{"formula": "Pb5Ge3O11", "sg": "P3", "case": "Sb substituting for Pb (site 7 of 9), 1 in 15", "xc": "DD-r2SCANH", "calculated widest gap in the density of states around EF [eV]": 2.661, "calculated energy gap between occupied and unoccupied states [eV]": 1.361, "cell spin magnetic moment [μ_B]": 1, "maximum spin magnetic moment on a single atom [μ_B]": 0.065, "experimental value": "undoped Pb5Ge3O11 (P3): band gap = 3.2 eV (single crystal, approximate)"}
{"formula": "La2PtAuZn4", "sg": "Amm2", "case": "neutral Au vacancy, 32-atom cell, from the pure elements", "xc": "DFT (PBEsol)", "ΔEf [eV]": 1.74}
{"formula": "(010)-oriented Rb₂MgZn₂Se₄ surface", "sg": "C2/m", "case": "8.0 Å thin film", "xc": "HSE06 hybrid DFT", "IP [eV]": 5.04}
{"formula": "AgCuIn₂Sn₂S₈", "sg": "Imm2", "case": "neutral tin antisite on the sulfur site (Sn_{S}) (next to 1 Cu, 1 In and 2 Sn), 28-atom simulation cell", "xc": "DFT (PBEsol)", "mean outward relaxation of the nearest neighbours around the defect [angstrom]": 0.236, "largest atomic shift in the host crystal [angstrom]": 0.735}
{"formula": "AlN", "sg": "F-43m", "case": "Cr substituting for Al, 1 in 27", "xc": "r2SCAN meta-GGA", "cell spin magnetic moment [μ_B]": 3, "maximum spin magnetic moment on a single atom [μ_B]": 2.407}
{"formula": "CrPd3Au", "sg": "C2/c", "xc": "MACE-MPA-0 (machine-learned potential)", "remark": "not the ground state", "V/N [Å^3/atom]": 15.8}
{"formula": "(010)-oriented SnSi₃CGe₃ surface", "sg": "Amm2", "case": "12.3 Å thin film", "xc": "HSE06 hybrid DFT", "work function Φ [eV]": 4.78}
{"formula": "Ti4TaRu", "sg": "C2/m", "case": "(010) surface, 11.1 Å film", "xc": "DFT (PBEsol)", "work function Φ [eV]": 4.48}
{"formula": "Ti₂MoCo", "sg": "P4/mmm", "xc": "LDA (VWN)", "net magnetic moment μ [μB/atom]": 0.00}
{"formula": "Ba₂Pd₆SnP", "sg": "R-3m", "case": "neutral tin antisite on the palladium site (Sn_{Pd}), 30-atom cell, μi = μi(pure element)", "xc": "PET-OMAD-S (machine-learned potential)", "ΔEf [eV]": 0.56}
{"formula": "(11-20)-oriented YScCSe surface", "sg": "P6₃mc", "case": "5.4 Å thin film", "xc": "PET-OMat-S (machine-learned potential)", "γ_surf [J m-2]": 1.33}
{"formula": "Si₄CGe₃", "sg": "P-4m2", "case": "neutral silicon-site vacancy (V_{Si}) (next to 4 Ge), 64-atom simulation cell", "xc": "DFT-LDA", "DOS near EF (about ±0.4 eV) [states/eV per atom]": 0.111}
{"formula": "HfTiPt2Se8", "case": "sheet", "xc": "r2SCAN meta-GGA", "electron affinity [eV]": 4.75}
{"formula": "(100)-oriented RhPtNi₂ surface", "sg": "I-4m2", "case": "5.5 Å thin film", "xc": "r2SCAN meta-GGA", "DOS near EF (about ±0.2 eV) [states/eV per atom]": 1.219, "DOS spin polarization near EF [%]": -51.32, "maximum spin magnetic moment on a single atom [μ_B]": 0.983}
{"formula": "TiMo₂Ge₆", "sg": "C222", "case": "neutral molybdenum-site vacancy (V_{Mo}), 36-atom simulation cell", "xc": "r2SCAN meta-GGA", "mean outward relaxation of the nearest neighbours around the defect [angstrom]": -0.060, "largest atomic shift in the host crystal [angstrom]": 0.139}
{"formula": "Zn₆S₃Se₂Te", "sg": "Cm", "case": "neutral sulfur-site vacancy (V_{S}) (site 1 of 3), 36-atom cell, μi = μi(pure element)", "xc": "DFT (PBEsol)", "ΔEf [eV]": 3.62}
{"formula": "anatase titania", "case": "silver at the titanium position (Ag_{Ti}), site fraction 1/10", "xc": "HSE06 hybrid DFT", "calculated energy gap between occupied and unoccupied states [eV]": 1.645, "cell spin magnetic moment [μ_B]": 1, "maximum spin magnetic moment on a single atom [μ_B]": 0.377}
{"formula": "antiferrodistortive strontium titanium oxide", "case": "bromine at the oxygen position (Br_{O}) (6-fold site), site fraction 1/24", "xc": "r2SCAN meta-GGA", "calculated widest gap in the density of states around EF [eV]": 2.239, "calculated energy gap between occupied and unoccupied states [eV]": 0.000, "experimental value": "SrTiO3 (perovskite, I4/mcm): band gap = 3.25 eV (single crystal, 8 K, time-gated photoluminescence)"}
{"formula": "La₃Y₂Au₃", "case": "(001)-oriented film, around 11 Å in thickness, indices relative to the ordered structure's axes", "xc": "DFT-LDA", "DOS near EF (about ±0.2 eV) [states/eV per atom]": 1.442}
{"formula": "Sn₂AsTe", "sg": "P-3m1", "case": "chlorine at the tellurium position (Cl_{Te}) (site 2 of 2), site fraction 1/9", "xc": "r2SCAN meta-GGA", "ΔE_sub [eV]": -0.98}
{"formula": "(101)-oriented cadmium(II) oxide surface", "sg": "I4/m", "case": "10.4 Å thin film", "xc": "HSE06 hybrid DFT", "γ_surf [J m-2]": 0.51, "experimental value": "CdO (Fm-3m): mean surface energy = 0.5 J/m² (rough surface enthalpy from heat of dissolution of powder, heat of solution calorimetry)"}
{"formula": "Pt2S3Se", "sg": "P2/m", "case": "sheet, 2 layers", "xc": "rVV10", "cleaving energy [J m-2]": 0.50}
{"formula": "Sc₅ZrAu₄", "sg": "P4/mmm", "case": "silver at the gold position (Ag_{Au}) (site 2 of 2), site fraction 1/16", "xc": "OFR2", "remark": "doubtful: it includes the strain energy of another functional's geometry", "ΔE_sub [eV]": 1.03}
{"formula": "(11-20)-oriented Pb₄SnS₄Te surface", "sg": "R3m", "case": "4.2 Å thin film", "xc": "WC", "calculated direct gap Eg,dir [eV]": 1.377}